DFT results

Formula  Symmetry  Functional  Lattice constant a [Å]  Lattice constant b [Å]  Lattice constant c [Å]  Density [g/cm³]  Mean distance to the nearest neighbour [Å]  Β of the conventional cell [°]  lab value
SrBi2O4  C2/m  PBE+D3(BJ)  19.18  4.366  6.041  7.492  2.150  93.78  a = 19.301, b = 4.356, c = 6.105 Å (X-ray powder diffraction, on the paper's own axes), density = 7.392 g/cm³ (from XRD lattice parameters)